[DD-r²SCANH] orthorhombic Li4AuNI2 [Immm]: calculated E_g (direct) = 2.717 eV
[r²SCAN0] Sr2Y2LiAgSe6 [Amm2]: calculated E_g (direct) = 3.492 eV
[DD-r²SCANH] tetragonal ordered SrS0.5Se0.5 [P4/mmm]: calculated E_g (direct) = 3.909 eV
[TM] rocksaline MgMoN2, under 6 GPa: calculated E_g (direct) = 1.689 eV
[GW (G0W0@r²SCAN)] In2Al2PSb3 [P-4m2]: calculated E_g (direct) = 1.127 eV
[RS-DDH] 4H-carborundum, applied [0001]–[1-100] shear of +4.5%: calculated E_g (direct) = 4.368 eV [lab value: unstrained SiC (cubic, F-43m): smallest direct gap = 6.0 eV (300 K)]
[r²SCANh] hexagonal AuCuSc2O4 [P-6m2], under 4 GPa: calculated E_g (direct) = 3.239 eV
[HSE06] trigonal CsPbO6I [P312], in the unit cell of CsGeO6I: calculated E_g (direct) = 4.415 eV
[B3LYP] orthorhombic ordered Hg0.6Zn0.4S [Imm2]: calculated E_g (direct) = 1.489 eV
[r2SCAN] tetragonal MgCd2WN4 [I-42m]: calculated E_g (direct) = 2.491 eV
[r2SCAN] chalcostibite copper antimony disulphide, under 8 GPa: calculated E_g (direct) = 1.362 eV [lab value: CuSbS2 (orthorhombic chalcostibite, Pnma) at ambient pressure: smallest direct gap = 1.41 eV (powder, UV-VIS-NIR diffuse reflectance)]
[LDA] MgHgZn2Te4 [P-4m2]: calculated E_g (direct) = 0.539 eV